In the lab, SrRuO3 (Pnma) shows an ordered moment of 1.4 μB (for Ru, at a low temperature, by neutron diffraction, on a powder). DFT (PBEsol) predicts that SrRuO3 (I4/mcm) (+0.5% biaxial strain in the (110) plane) has a density of states within about 0.2 eV of the Fermi energy of 0.512 states/eV per atom, a spin polarisation near the Fermi level of -17.48 %, a largest local spin magnetic moment μ_spin of 0.977 Bohr magnetons, a strain energy of 0.655 meV atom⁻¹ and a half-trace of the in-plane stress tensor (compression negative) of 1.849 GPa. HSE06 hybrid DFT gives Sc2O (P63mc) a density of states within about 0.2 eV of the Fermi energy of 0.657 states/eV per atom. DFT (PBEsol) gives Sc4ZrO4 (I4/m) (in the Sc4ZrN4 lattice) a density of states within about 0.2 eV of the Fermi energy of 0.499 states/eV per atom. r2SCAN meta-GGA gives Pd2Si (P-62m) a density of states within about 0.2 eV of the Fermi energy of 0.201 states/eV per atom. AM05 predicts that Ti2Pt3 (C2/m) has a density of states within about 0.2 eV of the Fermi energy of 0.849 states/eV per atom. DFT (PBEsol) gives PbGe (C2/m) (pressurized to 2 GPa) a density of states within about 0.2 eV of the Fermi energy of 0.140 states/eV per atom. rMS-RPBEl predicts that AuPbAs (P3m1) has a density of states within about 0.2 eV of the Fermi energy of 0.182 states/eV per atom. DFT (PBEsol) predicts that Pt3Au2 (P-3m1) (under biaxial strain of +2% in the (11-20) plane) has a density of states within about 0.2 eV of the Fermi energy of 0.952 states/eV per atom, a strain energy of 12.49 meV atom⁻¹ and a half-trace of the in-plane stress tensor (compression negative) of 6.394 GPa.